| compound | space group | theory | remark | result | lab value |
|---|---|---|---|---|---|
| Sr3Mg3Sb4 | I-43d | HSE06 | - | theoretical minimum direct band gap 1.36 eV | - |
| Cs4Ni3IrO8 | Amm2 | r2SCAN | - | theoretical minimum direct band gap 0.37 eV | - |
| orthorhombic LiBiO$_2$ | Ibam | HSE06 | - | theoretical minimum direct band gap 3.33 eV | - |
| KLa2CuS4 | C2/m | HSE06 | - | theoretical minimum direct band gap 0.88 eV | - |
| TlScSe2 | R-3m | HSE06 | - | theoretical minimum direct band gap 2.02 eV; calculated density 6.45 g/cm3; decomposition energy (negative if stable) -30 meV atom⁻¹ | - |
| tetragonal Os$_3$Al$_2$Ge$_3$ | P$\bar{4}$n2 | HSE06 | - | theoretical minimum direct band gap 1.57 eV | - |
| orthorhombic SnS | Pnma | HSE06 | - | theoretical minimum direct band gap 1.70 eV | smallest direct gap 1.3 eV (orthorhombic, approximate) |
| tetragonal Ag$_2$AlBS$_4$ | I$\bar{4}$ | HSE06 | - | theoretical minimum direct band gap 3.41 eV | - |
| tetragonal MgSnN$_2$ | I4$_1$/amd | HSE06 | - | theoretical minimum direct band gap 3.09 eV | MgSnN2 (alloy, Fm-3m): band gap 2.3 eV |
| monoclinic Y$_3$SiTe$_6$ | P2/m | HSE06 | - | theoretical minimum direct band gap 1.32 eV | - |
| CsNaSn2Se5 | Cc | HSE06 | - | theoretical minimum direct band gap 1.82 eV | - |
| monoclinic Tl$_2$C$_2$O$_4$ | P2$_1$/c | HSE06 | - | theoretical minimum direct band gap 4.00 eV | - |
| rhombohedral CsSrI$_3$ | R$\bar{3}$ | HSE06 | - | theoretical minimum direct band gap 5.09 eV; calculated density 3.56 g/cm3 | CsSrI3 (Cmcm): density 4.25 g/cm³ (single crystal, Eu-doped) |
| triclinic B$_4$H$_4$S$_6$ | P$\bar{1}$ | r²SCAN+D4 | - | theoretical minimum direct band gap 3.27 eV | - |
| Tl2PtF6 | Fm-3m | HSE06 | - | theoretical minimum direct band gap 4.08 eV | - |
| Ba3Dy4O9 | P3 | HSE06 | 4f levels left out | theoretical minimum direct band gap 5.07 eV | - |